First-principles data

CaRhNiSi2(100) (I-4m2), 7.9 Å thin film by HSE06 (remark: doubtful: it includes the strain energy of another functional's geometry) -> surface energy 1.50 J/m2
Cd2ZnNAs (P2_1/m) by r2SCAN -> density of states within about 0.4 eV of the Fermi level 0.148 states/eV per atom
ZrFe4Si2 (P42/mnm), (001) surface, 3.7 Å film by PBEsol -> density of states within about 0.2 eV of the Fermi level 1.179 states/eV per atom, spin polarisation near the Fermi level -17.33 %, largest spin moment on one atom 2.082 μB
RuCo3Cu4Au (Imm2) by PET-OMat-S (machine-learned potential) -> elastic Debye temperature 337.4 K
Ca3Cu6As3SbP2 (P31m) by HSE06 -> computed band gap 0.00 eV
Sc2PdCu2(101) (I4/mmm), 9.6 Å thin film by r2SCAN -> density of states within about 0.2 eV of the Fermi level 0.664 states/eV per atom
H4FeO2Br2 (C2/m) by HSE06 (remark: doubtful) -> computed widest gap near the Fermi level 3.341 eV
Ga5AlAs5Sb (Pm), neutral F interstitial, 24-atom simulation cell, with respect to the elemental phases by PBEsol -> formation energy -2.52 eV
Cs2AgCl7 (I4/mmm), (010) surface, 15.1 Å film by PET-OMat-S (machine-learned potential) -> surface energy 0.07 J/m2
ZrNb3C2N2 (P4/mmm), (110) surface, 11.1 Å film by SG4 -> computed band gap 0.00 eV
Rb2TeBr6(101) (I4/m), 12.4 Å thin film by TASK -> ionization energy 6.33 eV
Ti3VGeSi7 (P2), neutral Ti vacancy defect (next to 10 Si), 36-atom simulation cell, with respect to the elemental phases by PBEsol -> formation energy 4.00 eV
Ge7Si3 (I-4m2), neutral Ge vacancy defect (site 3 of 4), 50-atom simulation cell by HSE06 (remark: doubtful) -> computed widest gap near the Fermi level 0.231 eV
Nb6Zn7 (R-3m), Ga substituting for Zn (6-fold site), 1 in 28 by HSE06 -> density of states within about 0.4 eV of the Fermi level 0.413 states/eV per atom
CrFe5Ni6 (C2/m), neutral Cr-on-Fe antisite (next to 1 Cr, 3 Fe and 8 Ni), 24-atom cell by r2SCAN (remark: doubtful) -> mean outward shift of the defect site's first shell of neighbours 0.018 Å, largest shift of a host atom 0.069 Å
B2 VTc(110), 4.2 Å thin film by v2-sregTM -> density of states within about 0.2 eV of the Fermi level 1.113 states/eV per atom
HfSn3S6Se2 (P3m1), neutral Sn self-interstitial, 36-atom simulation cell, with respect to the elemental phases by r2SCAN+D3(BJ) -> formation energy 0.74 eV
Fe6CoPt (Pmmm), Al substituting for Co, 1 in 4 by PBEsol -> density of states within about 0.4 eV of the Fermi level 0.838 states/eV per atom, spin polarisation near the Fermi level -40.33 %, largest spin moment on one atom 2.766 μB
Ni3Fe(11-20) (R-3m), 4.9 Å thin film by PBEsol -> density of states within about 0.2 eV of the Fermi level 1.560 states/eV per atom, spin polarisation near the Fermi level -74.64 %, largest spin moment on one atom 2.948 μB
HfV2P (Cmcm) by MACE-MPA-0 (machine-learned potential) -> volume 14.9 Å³/atom
Ca3Au2AgIn3 (P-62m), (10-10) surface, 13.7 Å film by r2SCAN -> surface energy 0.92 J/m2
Pd2Bi (P-62m) by BEEF-vdW -> density of states within about 0.2 eV of the Fermi level 0.566 states/eV per atom
Zr5InPb3 (P6_3/mcm), Zn-on-In substitution, sublattice concentration 1/4 by optPBE-vdW -> density of states within about 0.4 eV of the Fermi level 0.704 states/eV per atom
NpOSe (P4/nmm) by PBEsol -> lattice constant a 3.812 Å, lattice constant c 6.876 Å, density 11.04 g/cm³, mean distance to the nearest neighbour 2.519 Å, mean distance from Np to its 4 nearest neighbours 2.282 Å; vs experimental value: a = 3.873, c = 6.924 Å (100 K, diffraction)
1T-VS2 (P-3m1) by LDA+SOC -> density of states within about 0.4 eV of the Fermi level 0.702 states/eV per atom, largest spin moment on one atom 0.001 μB
RuRhCoAl(11-20) (P3m1), 5.4 Å thin film by HISS -> net magnetic moment 1.16 μB/atom
InS (R-3m), sheet, 1 layer thick by r2SCAN+D3(BJ)-ATM+SOC -> ionization energy 6.61 eV
CaPt6B2(10-11) (P6/mmm), 14.4 Å thin film by r2SCAN -> computed band gap 0.00 eV
TeSePtS6 (Cm) by HSE06+D3 -> mean distance from Te to its 5 nearest neighbours 2.579 Å, mean distance from Se to its 5 nearest neighbours 2.444 Å
Mn2Zn5(100) (C2/c), 11.7 Å thin film by r2SCAN+rVV10 (remark: not the ground state) -> work function 4.38 eV
NiCu2Al2 (Cm) by PBEsol -> volume 12.2 Å³/atom
Ni (Fm-3m), Pb on a lattice site, sublattice concentration 1/27 by LDA (remark: doubtful: it includes the strain energy of another functional's geometry) -> substitution energy 1.27 eV